Calculated properties

Ta3WCo2 (space group Fmm2) (-1.5% biaxial strain in the (001) plane) was studied in r2SCAN+rVV10, where its density of states within about 0.2 eV of the Fermi level equals 0.794 states/eV per atom, its energy relative to the unstrained cell equals 7.515 meV/atom and its mean in-plane stress, positive in tension equals -5.570 GPa. Within rMS-RPBEl, tetragonal PtZn₂ (space group I4/mmm) (in the PtAu₂ lattice) is found to have a density of states within about 0.2 eV of the Fermi level of 0.339 states/eV per atom. orthorhombic Y₂AuAg (space group Amm2) was studied in BLYP, where its density of states within about 0.2 eV of the Fermi level equals 0.793 states/eV per atom and its mean Fermi velocity equals 3.420 10⁵ m/s. monoclinic Pd₃PtPb₄ (space group Pm) (in the Pd₃PtSn₄ lattice) was studied in r²SCAN, where its density of states within about 0.2 eV of the Fermi level equals 0.281 states/eV per atom. Within optB88-vdW, Co5Ga (space group Cmmm) is found to have a density of states within about 0.2 eV of the Fermi level of 1.354 states/eV per atom, a spin polarisation near the Fermi level of -63.07 % and a largest spin moment on one atom of 1.351 μB. rhombohedral V₂CO (space group R3m) was studied in r²SCAN, where its density of states within about 0.2 eV of the Fermi level equals 0.628 states/eV per atom, its mean Fermi velocity equals 3.255 10⁵ m/s, its Drude plasma energy (mean over directions) equals 4.723 eV, its Drude plasma energy (in the basal plane) equals 5.205 eV, its Drude plasma energy (along c) equals 3.571 eV and its resistivity times mean free path, ρλ (mean over directions) equals 8.130 10⁻¹⁶ Ω m². Within GGA-PBEsol, TiPtSi (space group P63mc) is found to have a density of states within about 0.2 eV of the Fermi level of 0.336 states/eV per atom, a shear modulus (Hill average) of 75.71 GPa, a Young's modulus (Hill average) of 198.8 GPa, an energy relative to the Pnma structure of 91.74 meV/atom, a Poisson's ratio (Hill average) of 0.313 and a longitudinal speed of sound in a polycrystal of 5.277 km/s. Within optB88-vdW, SnGe3 (space group R3m) (+1% biaxial strain in the (0001) plane) is found to have a density of states within about 0.2 eV of the Fermi level of 0.075 states/eV per atom. monoclinic Sr₂Ag₃Al (space group Cm) was studied in N12, where its density of states within about 0.2 eV of the Fermi level equals 0.608 states/eV per atom. Within r²SCAN, hexagonal Lu₂Mg (space group P6₃/mmc) is found to have a density of states within about 0.2 eV of the Fermi level of 1.035 states/eV per atom, a Drude plasma energy (mean over directions) of 2.107 eV, a Drude plasma energy (in the basal plane) of 2.125 eV, a Drude plasma energy (along c) of 2.071 eV, a resistivity times mean free path, ρλ (mean over directions) of 30.85 10⁻¹⁶ Ω m² and a resistivity times mean free path, ρλ (in the basal plane) of 30.28 10⁻¹⁶ Ω m². Within DFT-LDA, HfZrMoCo (space group P4mm) (on the lattice of HfZrMoRh) is found to have a density of states within about 0.2 eV of the Fermi level of 1.008 states/eV per atom, a mean Fermi velocity of 2.938 10⁵ m/s, a spin polarisation near the Fermi level of -4.68 % and a largest spin moment on one atom of 0.180 μB. Within r2SCAN+SOC, tetragonal Pd₃PtGeSi₃ (space group P4mm) is found to have a density of states within about 0.2 eV of the Fermi level of 0.329 states/eV per atom. CdSnAsSb (space group R3m) was studied in r2SCAN+D3(BJ), where its density of states within about 0.2 eV of the Fermi level equals 0.035 states/eV per atom. cubic TiRuNiAl (space group F4̄3m) (in the HfRuNiAl lattice) was studied in WC, where its density of states within about 0.2 eV of the Fermi level equals 0.797 states/eV per atom, its mean Fermi velocity equals 3.128 10⁵ m/s and its largest spin moment on one atom equals 0.000 μB. Si2C (space group I-4m2) was studied in DFT-LDA, where its density of states within about 0.2 eV of the Fermi level equals 0.166 states/eV per atom. ZrTiNb2N4 (space group Pmmm) (on the lattice of ZrTiV2N4) was studied in GGA-PBEsol, where its density of states within about 0.2 eV of the Fermi level equals 0.408 states/eV per atom. tetragonal CaPdGa₆ (space group P4/mmm) (in the CaPdAl₆ lattice) was studied in r2SCAN+rVV10+SOC, where its density of states within about 0.2 eV of the Fermi level equals 0.277 states/eV per atom. Within revTPSS, trigonal Ti₃MoSi₂ (space group P3̄m1) is found to have a density of states within about 0.2 eV of the Fermi level of 0.726 states/eV per atom. Within GGA-PBEsol, orthorhombic Nb₃VC₂N₂ (space group Pmm2) is found to have a density of states within about 0.2 eV of the Fermi level of 0.465 states/eV per atom, a shear modulus (Hill average) of 182.2 GPa, a Young's modulus (Hill average) of 456.6 GPa, a Poisson's ratio (Hill average) of 0.253, a longitudinal speed of sound in a polycrystal of 8.477 km/s and a transverse speed of sound in a polycrystal of 4.874 km/s. rhombohedral Sr₂Au₃Pb (space group R3̄m) was studied in optB88-vdW, where its density of states within about 0.2 eV of the Fermi level equals 0.449 states/eV per atom. Within HSE, orthorhombic VNbSiGe (space group Pmm2) (in the TiNbSiGe lattice) is found to have a density of states within about 0.2 eV of the Fermi level of 0.467 states/eV per atom and a mean Fermi velocity of 6.073 10⁵ m/s. Ti₂CSi MAX phase (+1.5% biaxial strain parallel to (0001), zero out-of-plane strain) was studied in mBEEF, where its density of states within about 0.2 eV of the Fermi level equals 0.387 states/eV per atom, its energy relative to the unstrained cell equals 6.541 meV/atom and its mean in-plane stress, positive in tension equals 5.709 GPa. Within GGA-PBEsol, hexagonal Ti₅In (space group P6̄2m) (-0.5% biaxial strain parallel to (0001)) is found to have a density of states within about 0.2 eV of the Fermi level of 0.926 states/eV per atom, an energy relative to the unstrained cell of 0.611 meV/atom and a mean in-plane stress, positive in tension of -1.148 GPa. hexagonal Ni₂AgSn (space group P6₃/mmc) (in the Ni₂InSn lattice) was studied in HSEsol, where its density of states within about 0.2 eV of the Fermi level equals 0.457 states/eV per atom. CaSr3Zn2 (space group P4mm) (on the lattice of BaSr3Zn2) was studied in BEEF-vdW, where its density of states within about 0.2 eV of the Fermi level equals 0.962 states/eV per atom. Within r2SCAN+rVV10, rhombohedral CoPdGe₄ (space group R3̄m) (-3% biaxial strain parallel to (0001), zero out-of-plane strain) is found to have a density of states within about 0.2 eV of the Fermi level of 0.284 states/eV per atom, an energy relative to the unstrained cell of 25.98 meV/atom and a mean in-plane stress, positive in tension of -9.015 GPa. Within HSE, tetragonal RuRh₃Al₄ (space group P4/mmm) (in the RuCo₃Al₄ lattice) is found to have a density of states within about 0.2 eV of the Fermi level of 0.125 states/eV per atom. Within HSE12s, tetragonal TiIrRhIn (space group I4̄m2) is found to have a density of states within about 0.2 eV of the Fermi level of 0.230 states/eV per atom and a mean Fermi velocity of 7.854 10⁵ m/s. trigonal V₂Ru (space group P3̄m1) was studied in GGA-PBEsol, where its density of states within about 0.2 eV of the Fermi level equals 0.575 states/eV per atom, its shear modulus (Hill average) equals 115.7 GPa, its Young's modulus (Hill average) equals 302.0 GPa, its elastic constant C11 equals 402.6 GPa, its elastic constant C12 equals 176.7 GPa and its elastic constant C13 equals 193.3 GPa. When unstrained FeB (Pnma) is measured, the ordered moment is 1.1 μB (for Fe, 4 K, magnetisation). orthorhombic iron monoboride (FeB) (space group Cmcm) (sheared by +4.5% between the [100] and [001] axes) was studied in HSE (remark: doubtful: the cells may be in different spin or electronic states, so their differences needn't come from the stated change), where its density of states within about 0.2 eV of the Fermi level equals 0.255 states/eV per atom, its spin polarisation near the Fermi level equals -22.82 %, its largest spin moment on one atom equals 2.950 μB, its energy relative to the unstrained cell equals 6.562 meV/atom and its shear stress equals 7.240 GPa. L12 Ni₃Sn (ε = +1.6% along [001], all other strain components zero) was studied in WC, where its density of states within about 0.2 eV of the Fermi level equals 0.707 states/eV per atom and its mean Fermi velocity equals 1.444 10⁵ m/s. rhombohedral SrNiCuZn (space group R3m) was studied in r2SCAN+rVV10, where its density of states within about 0.2 eV of the Fermi level equals 0.486 states/eV per atom and its mean Fermi velocity equals 5.163 10⁵ m/s.